DFT results

When Cu₃Ni₅ (R-3m) is calculated with GGA-PBEsol (remark: doubtful), the degree of spin polarisation around EF is -52.91 %. We ran HSE06+D3(BJ) on CH7P7S4 (Pc) and found that its calculated E_gap is 1.62 eV. We ran rVV10 on C₇H₃IN₄ (P2₁) (pressurized to 1.5 GPa) and found that its V/N is 12.0 A^3/atom. As measured, C7H3IN4 (P21) at ambient pressure has a volume of 13.22 Å³/atom (100 K, diffraction). When WC (P4/nmm) is calculated with r²SCAN, the density of states N(E) averaged over approximately EF ± 0.2 eV is 0.454 states/eV per atom and the average band velocity magnitude at EF is 7.364 10⁵ m/s. We ran rVV10 on C₇H₃ClN₂O₂ (P-1) ((001) biaxial strain, ε∥ = +2.25%, ε⊥ = 0) (remark: doubtful) and found that its mh* (harmonic average over directions) is 3.994 m0. We ran GGA-PBEsol on Ni4AuAl3 (P4/mmm) and found that its V/N is 12.3 A^3/atom. We ran HSE on Ir5Pd (P4/mmm) and found that its elastic stiffness constant C33 is 517.0 GPa, its elastic stiffness constant C44 is 218.2 GPa, its Poisson's ratio (Voigt–Reuss–Hill average) is 0.263, its polycrystalline longitudinal sound velocity is 5.390 km s⁻¹, its vt (polycrystal) is 3.059 km s⁻¹ and its Debye temperature derived from elastic moduli is 419.1 K. We ran GGA-PBEsol on SnCd₂SiP₄ (I-4) and found that its mh* (harmonic average over directions) is 0.295 m0. When Ti₃V₂ZrGe₂Si (Amm2) is calculated with GGA-PBEsol, the reflectivity R(λ = 589 nm) is 45.88 %, the optical constant n at 589 nm is 2.816, the imaginary refractive index (589 nm) is 2.500, the optical constant n at 193 nm is 1.743 and the imaginary refractive index (193 nm) is 2.070. We ran vdW-DF-C09 on C2H6Se6 (P21/c) and found that its mh* (harmonic average over directions) is 2.090 m0. We ran LDA on Cu₂Ag₂Co (I4/mmm) and found that its elastic stiffness constant C13 is 160.3 GPa, its elastic stiffness constant C33 is 180.8 GPa, its elastic stiffness constant C44 is 80.31 GPa, its maximum atom-resolved spin moment is 1.367 μ_B, its MCA energy (positive for easy-axis anisotropy) is 0.050 meV/atom and its volumetric magnetocrystalline anisotropy Kmc (positive for easy axis, negative for easy plane) is 0.623 MJ/m³. When L12 Pt₃Co (biaxially strained by +1% in the (110) plane) is calculated with vdW-DF-cx, the V/N is 14.4 A^3/atom. As measured, unstrained Pt3Co (Pm-3m) has a volume of 14.06 Å³/atom (diffraction). We ran r²SCAN on CdZnNaKSbP (P3m1) and found that its formation energy from the elements is -0.45 eV per atom. When ScCu2O4 (I41/a) is calculated with MACE-MPA-0 (machine-learned potential), the incompressibility is 168 GPa. We ran WC on 1T-PdSe₂ (under +3.6% shear between [0001] and [1-100]) and found that its density of states N(E) averaged over approximately EF ± 0.2 eV is 0.412 states/eV per atom and its average band velocity magnitude at EF is 5.137 10⁵ m/s. When Cu₄KRbCl₄I₂ (Pm) is calculated with HSE (remark: doubtful), the mh* (harmonic average over directions) is 2.507 m0. We ran rev-vdW-DF2+SOC on AmOBr (P4/nmm) and found that its net spin moment is 1.88 μB/atom. When WZnPb₂O₆ (I4/m) (pressurized to 3 GPa) is calculated with SevenNet-0 (machine-learned potential), the V/N is 13.1 A^3/atom. We ran rev-vdW-DF2 on Sn₃STe₅ (P3m1) and found that its density is 6.431 g/cm^3, its mean nearest-neighbor separation is 2.987 Å, its lattice parameter a is 4.257 Å, its c-axis lattice parameter is 16.89 Å and its d_avg (Sn site to first-shell neighbours) is 2.997 Å. When Zn₂PbMgSe₄ (I-42m) is calculated with BEEF-vdW, the formation energy from the elements is -0.72 eV per atom. When Al₂GaInN₃P (Imm2) is calculated with PET-OMat-S (machine-learned potential), the V/N is 14.3 A^3/atom. When W2CoNiSi2 (R-3m) is calculated with GGA-PBEsol, the lowest optical phonon frequency at Γ (imaginary shown as negative) is 135.6 1/cm. We ran r²SCAN on Ga2TaPO8 (Cmmm) (at 6 GPa) and found that its electron effective mass is 0.88 m0. We ran GGA-PBEsol on CdMn3Se2Te2 (R3m) (at 0.5 GPa) (remark: not the ground state) and found that its lattice parameter a is 4.285 Å, its c-axis lattice parameter is 42.07 Å, its density is 5.141 g/cm^3, its mean nearest-neighbor separation is 2.576 Å, its shortest bond length from Se to its first coordination sphere is 2.491 Å and its first-shell Se bond distance (max.) is 2.632 Å. We ran r²SCAN on Hg3WN4 (I-42m) (+1% uniaxial strain along [001]) and found that its lattice parameter a is 5.072 Å, its c-axis lattice parameter is 10.08 Å, its density is 10.78 g/cm^3, its mean nearest-neighbor separation is 2.044 Å, its shortest bond length from N to its first coordination sphere is 1.882 Å and its average transverse strain is -0.411 %. We ran r²SCAN on Mg₄SSe₂Te (R3m) and found that its V/N is 27.0 A^3/atom. When NiRh₂Cs₂S₄ (Fmmm) is calculated with r²SCAN, the V/N is 25.7 A^3/atom. We ran r²SCAN on Al₃B₃P₄As₂ (P3m1) and found that its mh* (harmonic average over directions) is 0.359 m0, its Hill shear modulus is 70.86 GPa, its Young's modulus (Voigt–Reuss–Hill average) is 173.4 GPa, its elastic stiffness constant C11 is 194.0 GPa and its elastic stiffness constant C12 is 47.94 GPa. We ran r²SCAN on SnPb₃MgTe₅ (R3m) (ordered R3m structure with 21% unlike-atom pairs) and found that its energy per atom referenced to the R3m-ordered phase with 29% unlike pairs is 2.526 meV/atom. When tetragonal CHN (pressurized to 2 GPa) is calculated with PBEsol+D3, the electron effective mass is 1.75 m0. When SnGaPd (R3m) is calculated with LDA (remark: doubtful: it includes the strain energy of another functional's geometry), the formation energy from the elements is -0.22 eV per atom. When PdIrNi₄Ge₂ (P-4m2) is calculated with HSE, the density of states N(E) averaged over approximately EF ± 0.2 eV is 0.590 states/eV per atom.